Computed values

TPSS predicts that wurtzite ZnTe in P63mc has a volume of 29 Å3/atom. In experiments on it, the volume is 27.59 Å³/atom (diffraction).
r²SCAN gives Mo2CSi in R-3m a volume of 13 Å3/atom.
r²SCAN predicts that rock-salt CaSe in Fm-3m has a volume of 26 Å3/atom.
MACE-MPA-0 (machine-learned potential) gives intermetallic Co2Ni5Al7 in P2/m a volume of 12 Å3/atom.